According to r²SCAN, V2AuGe (space group P-1) has a magnetization M of 0.00 μ_B/atom.
At the r²SCAN level, CuAl₂VN₄ (space group No. 121) shows a density of 4.37 g/cc and a crystal binding energy relative to isolated atoms of 5.38 eV per atom.
At the r²SCAN level, Ag₂ZnRuO₄ (space group No. 13) shows a density of 7.31 g/cc, an E_hull (compound itself excluded from the hull) of 11 meV/atom, a crystal binding energy relative to isolated atoms of 4.01 eV per atom and a density of states at the Fermi energy of 0.05 per eV per atom.
According to PBEsol, LaCoC (space group No. 131) has an elastic shear modulus of 41 GPa and a Young's modulus of elasticity of 112 GPa.
According to HSE06, Sn₃O₄ (space group No. 14) has a theoretical band gap of 2.49 eV. Experimentally, Sn3O4 (P21/c) has a band gap of 2.61 eV (nanostructure, diffuse reflectance).
At the HSE06 level, LiGaSn₂P₄ (space group No. 82) shows a theoretical band gap of 1.66 eV.
According to r2SCAN+rVV10, Bi₂PN (space group No. 1) has a density of 7.73 g/cc, an E_hull (compound itself excluded from the hull) of 101 meV/atom, a crystal binding energy relative to isolated atoms of 3.44 eV per atom and a density of states at the Fermi energy of 0.11 per eV per atom.
At the r2SCAN+DMFT at 600 K with a fixed double counting level, Sc₄Fe₃CuSn₄ (space group No. 6) (double counting: fixed, bands: r2scan, kelvin: 600) shows a spectral weight on magnetic ions normalised to the total at the poorer edge of the DMFT energy gap, assigned 0 if there is no gap or a broad band sets it of 0.00 %.
At the r2SCAN+U level, Al₂Ti₃O₅ (space group No. 15) shows a max. atomic moment of 0.84 μ_B and a saturation magnetisation μ_0M_s of 0.00 T.
According to r²SCAN, Ta2Mn3Fe (space group Amm2) has a cell volume per atom of 13.6 Å^3/atom.
According to r2SCAN+rVV10, ErZrSbO₅ (space group No. 54) (remark: 4f moments left out) has a magnetization M of 0.00 μ_B/atom.
According to r²SCAN, AlMo₄N₅ (space group No. 160) has a theoretical band gap of 0.00 eV.